Simulation summary

| Formula | Symmetry | System | Method | Remark | Result | measured |
|---|---|---|---|---|---|---|
| hexagonal Ti4GaO2S | No. 187 | - | MACE-MPA-0 (machine-learned potential) | doubtful: it relaxed to a cell whose proportions differ from the given one's by over 8% | K0 152 GPa | - |
| CrNiP | P-62m | - | DFT-HSE06 | - | density of states N(E) averaged over approximately EF ± 0.4 eV 0.171 states/eV per atom; DOS spin polarization near EF 26.12 %; maximum local spin moment 3.347 μB | - |
| InGaSSe | P63mc | - | rVV10 | - | minimum optical phonon frequency ω_min at the Γ point (imaginary modes negative) 17.50 cm⁻¹ | - |
| orthorhombic Hf3Pd3Cu2AuIn3 | No. 44 | - | DFT-r2SCAN | - | density of states N(E) averaged over approximately EF ± 0.4 eV 0.386 states/eV per atom; highest zone-center phonon frequency of the computed cell 172.4 cm⁻¹; energy of mixing ΔE_mix (reference states: HfPdCuIn and HfPdAuIn, both in space group F-43m) 5.925 meV per atom | - |
| tetragonal AlAs | No. 136 | -1.2% uniaxial strain parallel to [110] | DFT-r2SCAN | - | strain-induced change in total energy 0.826 meV per atom; axial stress under uniaxial loading (tensile positive) -0.901 GPa | - |
| SrIrZn | Imma | - | HISS+SOC | - | calculated energy gap 0.0 eV | - |
| MoRh | P4/mmm | - | DFT-r2SCAN | - | volume 14 Å^3/atom | - |
| monoclinic HfPt2Se5Te | No. 8 | - | HSE06+D3(BJ) | - | calculated energy gap 0.6 eV | - |
| orthorhombic Sc4AsSe3 | No. 65 | biaxially strained by +3% in the (001) plane | DFT-PBEsol | without LO-TO splitting | top zone-centre optical mode 261 cm⁻¹ | - |
| Ga2Se3 | I41md | -1.2% biaxial strain in the (001) plane | DFT-PBEsol | - | strain-induced change in total energy 1.863 meV per atom; mean biaxial stress (tension positive) -0.927 GPa | - |
| Ba2SrV2O8 | R-3m | - | AK13 | - | average electronic part of the relative permittivity 3.446; directionally averaged long-wavelength refractive index 1.856; optical anisotropy Δn (ne − no) 0.033 | - |
| tetragonal SbSO | No. 139 | +2% uniaxial deformation along [110], cell otherwise fixed | PET-MAD-S 1.6 (machine-learned potential) | without LO-TO splitting | top zone-centre optical mode 522 cm⁻¹ | - |
| orthorhombic S | No. 63 | P = 6 GPa | DFT (LDA) | - | volume 18 Å^3/atom | S (Fddd) at ambient pressure: volume 25.76 Å³/atom (298 K, diffraction) |
| tetragonal Li2TlPO4 | No. 121 | - | TPSSh | - | calculated energy gap 4.2 eV | - |
| tetragonal ordered Cs0.5Rb0.5F | No. 123 | - | SCAN+rVV10 | - | electron effective mass m* 0.52 m₀ | - |
| Sc3In4Si2 | P-62m | - | DFT-HSE06 | - | ΔHf -0.3 eV/atom | - |